DFT results

WTiMo2S8 (Imm2), +2.4% uniaxial strain along [001] | r²SCAN+D3(BJ) | electronic DOS in a window of about ±0.4 eV centered on the Fermi energy: 0.252 states/eV per atom | E_strain: 6.151 meV per atom | uniaxial stress (tension positive): 4.648 GPa
Hf4TiSe5Te5 (P3m1), +1.5% uniaxial strain along [1-100] | HSE06 | calculated band gap: 0.00 eV
SrHfO₃ (Cmcm), ε_[100] = -1%, uniaxial | PBEsol | volume: 20.5 Å3/atom
Y₂ScRu₉ (R3̄m), lattice parameters set to Y₂ScFe₉ values | PBEsol | electronic DOS in a window of about ±0.4 eV centered on the Fermi energy: 1.071 states/eV per atom | spin polarisation near the Fermi level: 0.05 % | largest on-site spin moment: 0.113 Bohr magnetons
Ag₂S₃ (R3̄m), under 5 GPa | r²SCAN+D3(BJ) | cell parameter a: 3.605 Å | c lattice constant: 22.30 Å | mass density: 6.194 g cm⁻³ | average distance from each atom to its closest neighbor: 2.520 Å | shortest center-to-vertex distance in the Ag coordination polyhedron: 2.506 Å | longest Ag–neighbour distance in the first coordination sphere: 2.577 Å
SnSiC2 (Pmm2) | rev-vdW-DF2 | E_f: 0.77 eV per atom
Ti₅GeSi₂ (I4/mcm) | r2SCAN | cell parameter a: 6.572 Å | c lattice constant: 11.51 Å | mass density: 4.920 g cm⁻³ | average distance from each atom to its closest neighbor: 2.558 Å
ordered Hf₀.₂₅Zr₀.₂₅Ti₀.₅PdCuIn (I4̄2m) | r2SCAN | electronic DOS in a window of about ±0.4 eV centered on the Fermi energy: 0.440 states/eV per atom
Rb₂CuNiCl₆ (P3̄m1) | LDA | total magnetic moment per atom: 0.20 μB per atom
C15 ScNi₂, ε_[001] = -2%, uniaxial | r2SCAN | volume: 13.3 Å3/atom; vs experimental value: unstrained ScNi2 (Fd-3m): volume = 13.84 Å³/atom (diffraction)
Pt3Si (C2/m), -3% biaxial strain in the (100) plane | r2SCAN | cell parameter a: 7.791 Å | unit-cell edge length b: 7.625 Å | c lattice constant: 5.227 Å | mass density: 17.41 g cm⁻³ | average distance from each atom to its closest neighbor: 2.367 Å | shortest center-to-vertex distance in the Si coordination polyhedron: 2.320 Å; vs experimental value: Pt3Si (C2/m): a = 7.724, b = 7.767, c = 5.39 Å (on the paper's own axes); unstrained Pt3Si (α, low-temperature, GePt3 type, C2/m): density = 17.56 g/cm³
ordered Zr₀.₂₅Ti₁.₇₅N (Amm2), +2.4% axial strain along [100] at fixed cross-section | r2SCAN | electronic DOS in a window of about ±0.4 eV centered on the Fermi energy: 0.498 states/eV per atom | E_strain: 9.365 meV per atom | uniaxial stress (tension positive): 9.705 GPa